Simulation summary

compound & system & observed & method & calculated bandgap energy [eV] \\
\hline
wurtzite InP(11-20) surface & 6.3 Å thick film & InP (P63mc): band gap 1.42 eV (nanostructure, 300 K, photoluminescence) & HSE06@PBE & 1.89 \\
monoclinic CoGe(100) surface & 11.6 Å thick film & bulk CoGe (P213): band gap 0 eV (metallic, no gap) & DFT (PBEsol) & 0.00 \\